Calculated properties

MACE-MPA-0 (machine-learned potential) predicts that the zirconium gallium bismuth telluride Zr₂GaBiTe₂ in No. 115 has an elastic modulus C44 of 53.92 GPa, a VRH Poisson's ratio of 0.252, a longitudinal sound velocity vl (polycrystalline) of 4.168 km/s, a transverse wave speed cT in a polycrystalline solid of 2.400 km/s and a Debye temperature (elastic) of 275.3 K.
MACE-MPA-0 (machine-learned potential) gives CuGaO2 in R3m (-3% biaxial strain in the (0001) plane) a mean atomic volume of 12.4 Å³ per atom. Experimentally, unstrained CuGaO2 (R-3m) has a volume of 11.32 Å³/atom (diffraction).
r2SCAN+D3(BJ)-ATM predicts that Ge₃Si₃N₈ in No. 9 (biaxially strained by +2% in the (100) plane) (remark: doubtful) has a harmonic average of the effective mass of holes over crystal directions of 1.604 m_e.
RPBE gives Ta₂W₃ intermetallic in No. 69 a density of electronic states g(E) within roughly 0.2 eV on either side of the Fermi level of 0.567 states/eV per atom.